Compound & Symmetry & System & Functional & Remark & Result & measured \\
\hline
TaSi2 & P3212 & - & SG4 & - & electronic density of states near the Fermi level (within about 0.4 eV) 0.307 states/eV per atom & - \\
Ti6RuAlC4 & P-6m2, no. 187 & Sn_Al, on 1 of 4 sublattice sites & r2SCAN+D3(BJ)-ATM & - & electronic density of states near the Fermi level (within about 0.4 eV) 0.361 states/eV per atom & - \\
rock-salt GeSe & Fm-3m, no. 225 & - & rev-vdW-DF2 & - & bulk modulus K 62 GPa & GeSe (Pnma): bulk modulus = 37.9 GPa \\
La6Ru2Zn & C2/m, no. 12 & Al_Zn, on 1 of 4 sublattice sites & PBEsol & - & electronic density of states near the Fermi level (within about 0.4 eV) 0.976 states/eV per atom & - \\
La4RuIr & Cmmm & - & MACE-MPA-0 (machine-learned potential) & - & cell volume per atom 32.9 Å3/atom & - \\
Ta5As2P3 & P-6m2, no. 187 & Si_As, on 1 of 6 sublattice sites & PET-OMat-S (machine-learned potential) & - & ΔE_sub 0.77 eV & - \\
YIrPtSi2 & P4/nmm, no. 129 & (100)-oriented surface, 4.1 Å thick layer & HSE06 & doubtful: it includes the strain energy of another functional's geometry & surface energy per unit area 1.91 J/m^2 & - \\
RaAg2SnS4 & I222 & (010) surface, 7.2 Å film & SCAN+rVV10 & doubtful: it includes the strain energy of another functional's geometry & surface energy per unit area 0.39 J/m^2 & - \\
CdSn4Te5 & I4, no. 79 & (110)-oriented surface, 20.9 Å thick layer & HSE06 & doubtful: it includes the strain energy of another functional's geometry & surface energy per unit area 0.18 J/m^2 & - \\
CaLa2CoO6 & R-3, no. 148 & - & r2SCAN+rVV10 & doubtful: the run may have ended in a false, metastable or unconverged electronic or spin state & electronic density of states near the Fermi level (within about 0.4 eV) 0.330 states/eV per atom; spin polarisation of the electronic states near the Fermi level -98.14 %; largest atomic spin magnetic moment 0.797 Bohr magnetons & - \\
NaAuPbSe2 & P2/c, no. 13 & - & rSCAN & doubtful: it includes the strain energy of another functional's geometry & formation enthalpy -0.67 eV atom⁻¹ & - \\
AuCu3 & Pmmm, no. 47 & (110)-oriented surface, 8.6 Å thick layer & PBEsol & - & surface energy per unit area 1.39 J/m^2 & - \\